Within r²SCAN+rVV10, B$_3$Ba$_3$ClO$_9$Pb$_2$ (C222$_1$, no. 20) is found to have a mass per unit volume of 5.86 g/cm³, a decomposition energy (negative if stable) of -12 meV atom⁻¹ and a cohesive energy of the solid of 5.91 eV atom⁻¹.
ScTiN2 (R-3m) was studied in r²SCAN, where its electrical resistivity of a square nanowire 8 nm wide at room temperature (r2SCAN, with any SOC correction) equals 28.8 μΩ-cm, its electron Drude lifetime τ$_D$ at room temperature from r2SCAN, with spin–orbit correction if any equals 9.7 fs, its phonon-limited resistivity at 77 K from the Ziman formula (r2SCAN, including any spin-orbit correction) equals 0.74 μΩ-cm, its plasma energy ħω_p calculated with r2SCAN, including any SOC shift equals 5.74 eV, its relative temperature coefficient of the electron-phonon resistivity, d(ln ρ)/dT, at room temperature equals 0.489 % per K and its resistivity anisotropy ρ$_{max}$/ρ$_{min}$ (r2SCAN, with any spin-orbit correction) equals 1.07.
Within derived from first-order quasi-harmonic phonons in HSE06 (with r²SCAN's k-mesh correction), AlCNSi (P3m1, no. 156) is found to have a thermoelastic relaxation strength at room temperature (HSE06) of 1.76 parts per thousand.
CdCu$_2$S$_8$Sn$_3$ (R$\bar{3}$m, no. 166) (without spin polarization) was studied in r²SCAN, where its E$_f$ equals -0.5 eV atom⁻¹.
Fe$_{17}$Tc$_{12}$ (I$\bar{4}$3m, no. 217) was studied in r²SCAN+DMFT at 600 K with a fixed double counting, where its relative resistivity variation (assumed scattering rate 1/τ → 0.1/τ) equals 3 %, its paramagnetic-state power factor at 600 K from dynamical mean-field theory equals 0.0 μW/(cm K²) and its electronic thermal conductivity κ$_e$ in the paramagnetic state at 600 K from DMFT equals 13.1 W/m-K.
The (311) surface plane of S$_2$Sn (Fd$\bar{3}$m, no. 227) was studied in r²SCAN+rVV10, where its E$_{surf}$ equals 0.6 J/m².
F$_5$Mg$_2$Na (Cmcm, no. 63) (temperature: 300) was studied in Boltzmann equation in r²SCAN, where its avg. lattice thermal conductivity (LTC) at room temperature with the r2SCAN meta-GGA equals 2.88 W/m-K, its lattice thermal conductivity along the least conductive direction at room temperature (BTE, r2SCAN) equals 2.70 W/m-K, its anisotropy factor κ$_{lat}$(max)/κ$_{lat}$(min) at room temperature from the BTE with the r2SCAN meta-GGA equals 1.18, its ⟨Γ/ω⟩ (phonon BTE, r2SCAN, 300 K) equals 5.65 % and its relative coherence contribution to the lattice thermal conductivity at room temperature (BTE, r2SCAN) equals 21.78 %.
Within a learned potential, Reuss's bound at 300 K, on a structure that the potential relaxed and DFT didn't, orthorhombic AlO$_3$Y is found to have a MLIP-predicted bulk modulus (Reuss average) at room temperature of 206.2 GPa. In experiments on AlO3Y (Pnma), the bulk modulus is 192 GPa (isothermal equation of state from diffraction to 8.8 GPa).
The (110) surface plane of HfW (Pm$\bar{3}$m, no. 221) was studied in r²SCAN, where its workfunction equals 4.3 eV.
The (101) surface plane of Ca$_3$LiNi (P2$_1$/m, no. 11) (without spin polarization) was studied in r²SCAN, where its E$_{surf}$ equals 0.5 J/m².
AlB2-type YB2 (P6/mmm) was studied in r²SCAN, where its mass per unit volume equals 5.04 g/cm³, its decomposition energy (negative if stable) equals -8 meV atom⁻¹, its cohesive energy of the solid equals 6.12 eV atom⁻¹ and its density of states at the Fermi energy equals 0.28 per eV per atom. When YB2 (P6/mmm) is measured, the density is 5.05 g/cm³ (AlB2 type, calculated from lattice parameters).
Within HSE, Mg3TeO6 (R-3) is found to have a calculated minimum vertical gap between the valence and conduction bands of 5.45 eV, a mass per unit volume of 4.48 g/cm³ and a decomposition energy (negative if stable) of -54 meV atom⁻¹. In experiments on it, the density is 4.47 g/cm³ (rhombohedral Mg3TeO6 type, X-ray density).
Within HSE, CaF$_6$Zn$_2$ (C2/m, no. 12) is found to have a calculated band gap of 6.9 eV.
Within the Bethe-Salpeter equation for an X-ray absorption spectrum (on r²SCAN's bands), orthorhombic AlHoO$_3$ (remark: at one of O's 2 sites) is found to have a X-ray absorption cross section at the first maximum of the oxygen K edge from the Bethe–Salpeter equation of 1.60 Mb.
Y6Ni2Rh (Immm) was studied in r²SCAN, where its mass per unit volume equals 5.84 g/cm³, its decomposition energy (negative if stable) equals 38 meV atom⁻¹, its cohesive energy of the solid equals 4.75 eV atom⁻¹ and its density of states at the Fermi energy equals 0.79 per eV per atom.
Within DD-r²SCANH with spin-orbit coupling, O$_6$Sc$_2$W (P4$_2$/mnm, no. 136) is found to have a calculated band gap of 4.4 eV.